Simulation summary

delafossite CuGaO₂ (R-3m) / DFT-LDA / calculated widest band gap in the vicinity of the Fermi level 0.953 eV / calculated energy of the lowest unoccupied state relative to the highest occupied state 0.953 eV [observed: band gap = 2.55 eV (powder, optical absorption)]